Simulation summary

compound; space group; system; method; remark; result; expt.
SrAs2O6; C2/m; with the lattice vectors of SrV2O6; r²SCAN; -; static ε_r 16.5; -
Li3Ga; Fm-3m; -; r2SCAN+D3(BJ)-ATM; -; ΔH_f -0.23 eV per atom; -
ordered Mg0.25Zn0.75Te; P-43m; -; HISS+SOC; -; theoretical band gap 2.36 eV; Mg0.25Zn0.75Te (alloy, F-43m): band gap = 2.4 eV (UV-vis-NIR transmittance)
BeCdGeS4; I-4; -; r2SCAN+D3(BJ); doubtful; hole effective mass (harmonic mean over directions) 0.556 m_e; -
rubidium tellurate; I4/mmm; -; GGA-PBEsol; -; "C13 22.09 GPa; C33 73.20 GPa; C44 15.81 GPa; polycrystalline Poisson's ratio ν (Hill average) 0.248; longitudinal sound velocity v_l (polycrystalline) 4.468 km s⁻¹; aggregate shear-wave velocity V_S 2.585 km s⁻¹"; -
Si3GeS4Se4; P1; -; HSE06+D3(BJ); doubtful; hole effective mass (harmonic mean over directions) 1.111 m_e; -
Mg6AlGa; P4/mmm; -; HSE12; -; density of states within about 0.2 eV of the Fermi energy 0.326 states/eV per atom; -
Cs4SiGeS6; Cm; under an applied pressure of 8 GPa; PET-MAD-S 1.6+D3(BJ) (machine-learned potential); without LO-TO splitting; highest phonon wavenumber at q = 0 (without LO–TO splitting) 615 cm^-1; -
potassium hexafluoroniobate; Fm-3m; -; HSE; -; theoretical band gap 7.85 eV; -
Na2ZnSnSe3S; Cm; -; TASK; -; theoretical band gap 1.93 eV; -
PdPtAgAl; I4/mmm; -; GGA-PBEsol; -; theoretical band gap 0.00 eV; -
TiWVC3; P3m1; +1% biaxial strain in the (10-10) plane; GGA-PBEsol; -; lowest zone-center optical phonon frequency (negative if imaginary) 110.8 cm^-1; -